Calculated properties

tetragonal K2TeI6 (I4/m)
functional: WC
direction-averaged hole mass mh (harmonic mean): 0.955 m_0

orthorhombic MgHf2O5 (Cmcm)
functional: TM
photon energy at which the absorption coefficient reaches 10 μm⁻¹: 5.559 eV
reflectance R at λ = 589 nm: 11.31 %
refractive index at 589 nm: 2.013
k (589 nm): 0.000
refractive index at 193 nm: 2.721
k (193 nm): 0.931

orthorhombic CO2 (Pbcn), at 1 GPa
functional: vdW-DF2
volume: 13.7 Å3/atom
experiment: CO2 (Pa-3) at ambient pressure: volume = 14.82 Å³/atom (150 K, diffraction)

monoclinic MgMnMo2O8 (P2), (010) biaxial strain, ε = +1%
functional: DFT (PBEsol)
direction-averaged hole mass mh (harmonic mean): 1.025 m_0
highest spin magnetic moment among all atomic sites: 4.139 μB
strain energy per atom: 1.495 meV per atom
average in-plane stress (tensile positive): 2.467 GPa

hexagonal ZrO (P-62m)
functional: DFT (LDA)
DOS within ~0.2 eV of EF: 0.058 states/eV per atom

tetragonal Mg2La2Sb2C (I4/mmm)
functional: MACE-MPA-0 (machine-learned potential)
minimum optical phonon frequency ω_min at the Γ point (imaginary modes negative): 66.05 1/cm

monoclinic Pb2H2Cl4 (P21/c)
functional: LAK
calculated direct gap Eg,dir: 1.641 eV

Gd2BiO2 (I4/mmm), +3% shear strain between [100] and [001]
functional: hybrid DFT (HSE06)
calculated energy band gap: 0.00 eV

trigonal CoCu2 (P-3m1), (0001) biaxial strain, ε = -1.5%
functional: DFT (LDA)
μ_orb of the most magnetic element: 0.067 μB

cubic Ir7Sn (Fm-3m)
functional: WC
DOS within ~0.2 eV of EF: 0.815 states/eV per atom

monoclinic IrMn3Ag2 (Pm), (001) biaxial strain, ε = -3%
functional: DFT (r2SCAN)
volume: 15.4 Å3/atom

tetragonal MnNbZn6 (P4/mmm)
functional: r2SCAN+rVV10
formation energy: -0.14 eV/atom

Fe2CoGe (F-43m), +2% biaxial strain in the (110) plane, other dimensions held
functional: MACE-MPA-0 (machine-learned potential)
strain energy per atom: 13.21 meV per atom
average in-plane stress (tensile positive): 8.435 GPa

MgLaIrGe2 (I-4m2), +2.4% uniaxial strain along [001]
functional: BLYP
volume: 21.3 Å3/atom

orthorhombic Au4In (Imma), at the lattice parameters of Pt4In
functional: DFT (PBEsol)
remark: doubtful
DOS within ~0.2 eV of EF: 0.301 states/eV per atom

tetragonal Cs2RhCl5 (P4/mmm)
functional: WC
magnetization M: 0.02 μB/atom